formula; space group; system; theory; remark; result; experiment
Co3NiSi4; R3; -3% biaxial strain in the (0001) plane; revPBE; -; computed band gap 0.00 eV; -
CdSnSbBi; Pmm2; (100) biaxial strain, ε = -1%; rev-vdW-DF2; -; "density of states within about 0.2 eV of the Fermi level 0.464 states/eV per atom; mean Fermi velocity 6.895 10⁵ m/s; mean in-plane stress, positive in tension -0.429 GPa"; -
Na₂CoSi₂O₆; Fdd2; -; r²SCAN; -; computed gap between filled and empty bands at the mesh's k-points, which can be wider than the band gap (0 if under 0.1 eV) 2.29 eV; -
Ta₂Co₃Sb₄; P6₃/mmc; -; PBE; -; magnetic moment 0.52 μB per atom; -
Au₂PbS₃; Cc; uniaxial strain ε = +1% along [010]; optB86b-vdW; -; hole mass (harmonic mean over directions) 0.383 m_e; -
Ru₃Pt; Pm3̄m; -; PBE; -; "density of states within about 0.2 eV of the Fermi level 1.011 states/eV per atom; mean Fermi velocity 5.863 10⁵ m/s"; -
ZrRuN2; R-3m; at 10 GPa; r²SCAN; -; volume 10.3 Å³ per atom; -
L10 NiFe; -; external pressure of 9 GPa; WC; -; magnetic moment 1.51 μB per atom; Fe0.5Ni0.5 (alloy, Fm-3m) at ambient pressure: saturation moment per atom 1.56 μB (single crystal, 300 K, disordered, volume magnetization)
VTaCSi; R3m; -; WC; -; "density of states within about 0.2 eV of the Fermi level 0.901 states/eV per atom; mean Fermi velocity 3.472 10⁵ m/s"; -
β-carborundum; -; uniaxial strain ε = +1.5% along [110]; r²SCAN; -; volume 10.5 Å³ per atom; unstrained SiC (F-43m): volume 10.35 Å³/atom (diffraction)
FeNiO₃; R3̄; (101̄0) biaxial strain, ε = -1%; PBE; -; "lattice constant c 13.27 Å; density 5.968 g/cm³; mean distance to the nearest neighbour 1.883 Å; shortest distance from Fe to its first shell of neighbours 1.863 Å; longest distance from Fe to its first shell of neighbours 1.933 Å; strain normal to the (10-10) plane 0.878 %"; -
Cs2Cu2Cl3Br3; Cm; -0.8% uniaxial strain along [010]; PBEsol; doubtful; magnetic moment 0.19 μB per atom; -
ZrS₂ (zirconium disulphide); -; freestanding sheet, uniaxially strained in-plane by +4.8%, normal to a shortest lattice vector; LDA; -; lowest optical phonon at the zone centre (negative if imaginary) 141.7 cm⁻¹; -
Pb2ZnTe3; I4/mmm; at 0.5 GPa; TPSS; doubtful; density of states within about 0.2 eV of the Fermi level 0.071 states/eV per atom; -
ordered Hf₀.₂₅Zr₀.₅Ti₀.₂₅Se₂; I4̄2m; -; HSE06; doubtful: the step to a band edge, which was taken from another method's bands, may not hold here; computed smallest direct gap 0.972 eV; -
In₂GaAsSb₂; Pm; -; PET-MAD-S 1.6 (machine-learned potential); -; "shear modulus (Hill average) 24.10 GPa; Young's modulus (Hill average) 61.94 GPa; Poisson's ratio (Hill average) 0.285; Vickers hardness (empirical estimate) 3.639 GPa; longitudinal speed of sound in a polycrystal 3.793 km/s; transverse speed of sound in a polycrystal 2.080 km/s"; -
ordered In₀.₇₅Ga₀.₂₅Te₀.₂₅Se₀.₇₅; P3m1; sheared by +1.5% between the [112̄0] and [11̄00] axes; HSE06@PBE; -; computed band gap 0.62 eV; -
ordered GaP₀.₅As₀.₅; P3m1; cell parameters taken from In₂PAs; PBE; -; lowest optical phonon at the zone centre (negative if imaginary) 74.01 cm⁻¹; -
Ga3AlAs4; I-42m; +1% biaxial strain in the (100) plane; GFN1-xTB (tight binding); -; "energy relative to the unstrained cell 1.149 meV/atom; mean in-plane stress, positive in tension 0.747 GPa"; -
Ti₃Zn₅; P4/mmm; -; PBE; doubtful: it includes the strain energy of another functional's geometry; formation energy -0.17 eV per atom; -
ordered Sn₀.₂₅Si₀.₂₅Ge₀.₅O₂; P1̄; (001) biaxial strain, ε = +1%; HSE06@PBE; -; computed band gap 3.62 eV; -
WTiSi₂; P6̄m2; -; SCAN; -; computed band gap 0.00 eV; -
ordered InP₀.₂₅As₀.₇₅; R3m; uniaxial strain ε = -2.4% along [112̄0]; r²SCAN; -; "lattice constant c 42.16 Å; density 5.401 g/cm³; mean distance to the nearest neighbour 2.598 Å; shortest distance from P to its first shell of neighbours 2.560 Å; longest distance from P to its first shell of neighbours 2.598 Å; mean transverse strain 0.646 %"; -
purple plague (AuAl2); Fm-3m; -1.6% uniaxial strain along [001]; r2SCAN+D3(BJ); -; "density of states within about 0.2 eV of the Fermi level 0.293 states/eV per atom; mean Fermi velocity 11.16 10⁵ m/s"; -